DFT results

| crystal | space group | case | theory | remark | result | experiment |
|---|---|---|---|---|---|---|
| MoWSiN | R3m, #160 | P = 1.5 GPa | PBE | - | average volume per atom 12.4 Å³/atom | - |
| Ti2Hf3N5 | R-3m, #166 | - | PBE | - | DOS near E_F (about ±0.2 eV) 0.325 states/eV per atom | - |
| NiCo2Si6 | I4/mmm, #139 | ε_[100] = +2%, uniaxial | BLYP | - | DOS near E_F (about ±0.2 eV) 0.261 states/eV per atom | - |
| LiBF4 | P-43m, #215 | - | PBEsol | - | theoretical bandgap 8.49 eV | - |
| Ga6P5As | R3, #146 | - | SevenNet-0 (machine-learned potential) | - | average volume per atom 21.3 Å³/atom | - |
| Pt4Zn3Ga3 | P2/m | +1.6% biaxial strain in the (001) plane | PET-OMAD-S (machine-learned potential) | - | energy relative to the unstrained structure 4.988 meV atom⁻¹; direction-averaged in-plane stress σ_ip (positive for tension) 3.008 GPa | - |
| MoVNa2O4 | C2/m, #12 | - | PBEsol | doubtful | DOS near E_F (about ±0.2 eV) 0.380 states/eV per atom; spin polarisation in the vicinity of the Fermi level 3.66 %; maximum local spin moment 1.293 μB | - |
| Ti2ZrN3 | P-3m1, #164 | P3m1-type order, 33% pairs of dissimilar atoms | optB86b-vdW | doubtful: it includes the strain energy of another functional's geometry | relative energy taking the P-3m1 atomic ordering with 33% unlike-species pairs as zero 0.013 meV atom⁻¹ | - |
| Mo2SSe2Te | P3m1 | at 4 GPa | PBE | - | theoretical min. direct gap 0.969 eV | - |
| HfTiC2 | R3m, #160 | - | rev-vdW-DF2 | - | lowest q = 0 optical phonon frequency ν_opt (minus sign if imaginary) 121.3 1/cm | - |
| In5PAs4 | I-4m2, #119 | ε_[110] = +3%, uniaxial | GFN1-xTB (tight binding) | - | energy relative to the unstrained structure 2.389 meV atom⁻¹; uniaxial stress (+ tensile, − compressive) 0.969 GPa | - |
| SrLi2Si2 | I4/mmm | - | PBE | without LO-TO splitting | maximum zone-center phonon frequency (no LO-TO splitting) 424 1/cm | - |
| Nb3HfO8 | Immm, #71 | P = 3 GPa | rSCAN | - | theoretical bandgap 0.00 eV | - |
| Bi2GaIn | R3m, #160 | - | r2SCAN+D3(BJ) | - | theoretical bandgap 0.00 eV | - |
| Si2GeSn | R3m, #160 | - | RPBE | - | average volume per atom 25.4 Å³/atom | - |
| NbP | F-43m, #216 | - | PET-OMat-S (machine-learned potential) | - | average volume per atom 21.8 Å³/atom | - |
| SnI2 | C2/m | - | rVV10 | - | avg. NN distance at the Sn site (6 neighbors) 3.235 Å | - |
| WSnO5 | Pmc2_1, #26 | ε_[001] = -2%, uniaxial | MACE-MPA-0 (machine-learned potential) | - | energy relative to the unstrained structure 0.633 meV atom⁻¹; uniaxial stress (+ tensile, − compressive) -0.554 GPa | - |
| In2Ag9Au | Cmmm, #65 | ε_biax = +2.4% in the (001) plane, all other strains zero | PBE | doubtful | energy relative to the unstrained structure 10.93 meV atom⁻¹ | - |
| Zn2RuRh | Fm-3m, #225 | - | MACE-MPA-0 (machine-learned potential) | - | isotropic shear modulus μ (Hill approximation) 71.33 GPa; Hill Young's modulus E_H 184.6 GPa; c11 207.1 GPa; c12 120.7 GPa; c44 99.84 GPa; isotropic Poisson ratio (VRH) 0.294 | - |
| zinc-blende CdS | - | - | PBEsol | - | average electron effective mass 0.11 m_e | CdS (P63mc): electron mass 0.21 m_e (average weighted mass) |
| TaBiSe4 | Cm, #8 | -1% (100) biaxial strain | optB88-vdW | - | average volume per atom 27.1 Å³/atom | - |
| LaCrO3 | Pm-3m | - | PBEsol | not the ground state | average volume per atom 11.4 Å³/atom | volume 11.86 Å³/atom (diffraction) |
| Sn2OF2 | C2/m | +1% biaxial strain in the (001) plane, other dimensions held | rev-vdW-DF2 | - | mean nearest-neighbour distance 2.135 Å; shortest O nearest-neighbour distance 2.081 Å; longest O–X distance (X = first-shell neighbor) 2.127 Å | - |
| AgTa | P4/nmm, #129 | - | r2SCAN | - | DOS near E_F (about ±0.2 eV) 0.772 states/eV per atom; average electron speed at the Fermi level 4.428 10⁵ m/s | - |
| ZnMnOTe | P3m1, #156 | +1% (0001) biaxial strain | PBE | - | DOS near E_F (about ±0.2 eV) 0.058 states/eV per atom; spin polarisation in the vicinity of the Fermi level 65.45 %; maximum local spin moment 4.438 μB; energy relative to the unstrained structure 1.005 meV atom⁻¹; direction-averaged in-plane stress σ_ip (positive for tension) 0.932 GPa | - |
| HfTiO4 | P-421m | +1% uniaxial strain along [100] | r2SCAN | - | direction-averaged hole mass m_h (harmonic mean) 2.439 m_e | - |
| SnSi7C8 | P3m1, #156 | [0001] axis strained by -3%, remaining dimensions unchanged | PBEsol | - | lowest q = 0 optical phonon frequency ν_opt (minus sign if imaginary) 76.17 1/cm; average high-frequency dielectric constant 7.435; direction-averaged n(0) 2.727; linear birefringence (e-ray index minus o-ray index) 0.052 | - |
| Tl2CsScF6 | I4/m | - | MS2 | doubtful: it includes the strain energy of another functional's geometry | E_form -2.72 eV/atom | - |
| PtMn3 | P6_3/mmc, #194 | ε_[1-100] = +3%, uniaxial | LDA | - | D(E_F) 0.504 states/eV per atom; energy relative to the unstrained structure 12.41 meV atom⁻¹; uniaxial stress (+ tensile, − compressive) 11.56 GPa | - |
| AuIn3 | C2/m | -2.25% biaxial strain in the (001) plane | r2SCAN | doubtful | average electron speed at the Fermi level 10.31 10⁵ m/s | - |
| alpha-CsCl | Pm-3m | -1.5% biaxial strain in the (001) plane | PBEsol | - | average volume per atom 33.0 Å³/atom | unstrained CsCl (Pm-3m): volume 34.84 Å³/atom (diffraction) |